Simulation summary

PBE run on orthorhombic FeCoB2 (space group Pmn21, no. 31), (100) slab, slab thickness = 6.0 Å finished: net moment = 0.32 μB per atom
LDA run on monoclinic AlVSe4 (space group P2/m, no. 10) finished: net moment = 0.00 μB per atom
PBEsol run on orthorhombic PtNi2 (space group Immm, no. 71) finished: net moment = 0.58 μB per atom
LDA run on trigonal CrCl3 (space group P3212, no. 153) finished: net moment = 0.75 μB per atom [observed: CrCl3 (rhombohedral low-temperature phase, R-3): saturation moment per atom = 0.75 μB (in a saturating field, 2 K, magnetization)]
LDA run on FeSi, (10-10) film, about 7 Å thick, with Ge for the outermost Si finished: net moment = 0.38 μB per atom
PBE run on CdIrO3 (space group Cmcm) finished: net moment = 0.14 μB per atom
PBEsol run on monoclinic Fe6CoNiB8 (space group Pm, no. 6) finished: net moment = 0.35 μB per atom
PBEsol run on CoNiCu (space group P3m1), (11-20) surface, 4.9 Å film finished: net moment = 0.82 μB per atom
PBE run on MoCoSi (space group F-43m), (110) surface, 5.9 Å film finished: net moment = 0.00 μB per atom
r2SCAN run on AlB2-type CrB2 finished: net moment = 0.64 μB per atom
PBE run on monoclinic Fe3Co2Ni (space group P2/m, no. 10) finished: net moment = 2.10 μB per atom
vdW-DF run on monoclinic PdNi2 (space group C2/c, no. 15), (001) slab, slab thickness = 10.5 Å finished: net moment = 0.58 μB per atom
PBEsol run on hexagonal Cs2TiPCl (space group P-6m2, no. 187), (11-20) slab, slab thickness = 6.4 Å finished: net moment = 0.13 μB per atom
PBEsol run on orthorhombic Co3Pd (space group Imm2, no. 44), (100) slab, slab thickness = 7.7 Å finished: net moment = 1.45 μB per atom
WC run on cubic Mn3Ge (space group Pm-3m, no. 221), (111) slab, slab thickness = 4.1 Å finished: net moment = 0.69 μB per atom
LDA run on V2PAsS6 (space group Cm), sheet, 1 layer finished: net moment = 0.40 μB per atom
PBEsol run on hexagonal TiNbN2 (space group P-6m2, no. 187) finished: net moment = 0.00 μB per atom
r2SCAN run on tetragonal Fe6PtGe (space group P4/mmm, no. 123) finished: net moment = 2.06 μB per atom
AM05 run on tetragonal FeNi2 (space group I4/mmm, no. 139) finished: net moment = 1.28 μB per atom [observed: FeNi2 (alloy, Fm-3m): saturation moment per atom = 1.444 μB (2 K, SQUID)]
PBEsol run on Al, (110) thin film, ≈7 Å thick, Al → Fe substitution at the outermost Al sites finished: net moment = 0.41 μB per atom
PBE run on vacancy-ordered double perovskite Cs2MoCl6 finished: net moment = 0.22 μB per atom
RPBE run on tetragonal NiFe (space group P4/mmm, no. 123) finished: net moment = 1.62 μB per atom [observed: NiFe (alloy, Fm-3m): saturation moment per atom = 1.64 μB (magnetic induction)]
PBE+U run on cubic MgCdCr4Se8 (space group F-43m, no. 216) finished: net moment = 0.86 μB per atom
WC run on tetragonal Cu3FeSb2 (space group P4mm, no. 99) finished: net moment = 0.47 μB per atom